crystal & space group & case & method & remark & calculated band gap [eV] & experiment \\
\hline
MgZnO$_2$ & R$\bar{3}$m & (10$\bar{1}$0) face, 4.4 Å thick film & DFT-PBE & - & 0.90 & MgZnO2 (alloy, P63mc): band gap = 4.5 eV (film) \\
HfSnO4 & P21/c & - & DFT-PBEsol & - & 2.55 & - \\
orthorhombic PdS$_2$ & - & (010) face, 8.4 Å thick film & DFT-PBEsol & doubtful: the gap is so narrow that the bands may be crossed or inverted & 0.11 & bulk PdS2 (Pbca): band gap = 0.7 eV \\
MoP & - & (10$\bar{1}$0)-oriented slab, ~14 Å thick & DFT-r2SCAN & - & 0.00 & - \\
zinc blende SiGe & F$\bar{4}$3m & (110) face, H-passivated thin film, t = 9.9 Å & PBE0@PBE & - & 2.44 & Si0.5Ge0.5 (alloy, amorphous): optical gap = 1.43 eV (film, hydrogenated a-Si,Ge:H, about 50 at.% Ge, magnetron sputtered, Tauc plot) \\
Fe4Ni & Fmmm & (010) surface, 4.0 Å film & DFT-PBE & - & 0.00 & - \\
GaAlNAs & P3m1 & (11$\bar{2}$0) face, 7.1 Å thick film & DFT-PBEsol & - & 0.51 & - \\
Cd$_2$P$_3$Cl & C2/c & (001) face, 11.3 Å thick film & SCAN & - & 0.23 & bulk Cd2P3Cl (C2/c): band gap = 1.87 eV (powder) \\